Within PBE, BaSrHf2O6 in P4/mmm (+2% uniaxial deformation along [010], cell otherwise fixed) is found to have a strain energy per atom of 4.787 meV per atom and a uniaxial stress (tension positive) of 5.511 GPa.

Within PBE, spinel ZnCr2S4 in Fd-3m is found to have a net magnetic moment μ of 0.9 μB per atom. When it is measured, the saturation moment per atom is 0.8571 μB (single crystal, in a saturating field, 1.5 K, pulsed-field magnetisation).

Within LDA, V3Mn3Sn2 in Amm2 (-1.6% biaxial strain in the (001) plane) (remark: doubtful) is found to have a net magnetic moment μ of 0.4 μB per atom.

BaTeSe in Fmmm (-0.5% isotropic strain within the (010) plane) was studied in vdW-DF, where its volume per atom equals 38 Å³ per atom.